Computed values

Crystal & Space group & Functional & Remark & Result & measured \\
\hline
rock-salt TiN & Fm-3m & LDA & the same as its TO mode, since it is a metal in this method & zone-centre longitudinal optic mode frequency 553 cm-1 & - \\
alpha-Sr$_3$(PO$_4$)$_2$ & #166 & r2SCANh & - & bulk modulus B$_0$ 98 GPa & bulk modulus 89.5 GPa (powder, room-temperature synchrotron XRD in multianvil press to 20 GPa) \\
brucite (Mg(OH)$_2$) & - & revPBE & the highest polar mode's & Γ-point TO mode frequency 3793 cm-1 & - \\
C15 CaAl$_2$ & - & revTPSS & - & ΔH$_f$ -0.3 eV atom⁻¹ & formation enthalpy -100 kJ/mol, or -0.346 eV/atom \\
trigonal Al3 Pt2 & #164 & optB88-vdW & - & ΔH$_f$ -1.0 eV atom⁻¹ & formation enthalpy -475 kJ/mol (quoted from the de Boer and Pretorius compilations) \\
xenotime YPO$_4$ & - & revPBE+D3 & - & lattice parameter along the a axis 6.904 Å; cell parameter along the c axis 6.052 Å & a = 6.885, c = 5.982 Å \\
A15 Nb$_3$Ge & - & LAK & - & total magnetic moment per atom 0.2 Bohr magnetons per atom & - \\
berthierite (FeSb$_2$S$_4$) & - & AM05 & - & total magnetic moment per atom 0.0 Bohr magnetons per atom & - \\
trigonal Mn4 Nb2 O9 & #165 & RPBE & of the electrons alone, at long wavelengths & refractive index 2.59; double refraction 0.142 & - \\
cubic Lu1 N1 & #225 & HSEsol & - & computed band gap E$_g$ 0.7 eV & band gap 1.6 eV (rock-salt) \\
trirutile-type NiTa$_2$O$_6$ & - & HSE06 & in its own antiferromagnetic order & total magnetic moment per atom 0.0 Bohr magnetons per atom & - \\
cubic spinel CdCr$_2$O$_4$ & - & vdW-DF-cx & without LO-TO splitting & highest Γ-point phonon frequency 658 cm-1 & highest zone-centre phonon 647 cm⁻¹ (cubic spinel, single crystal, 290 K, Raman scattering) \\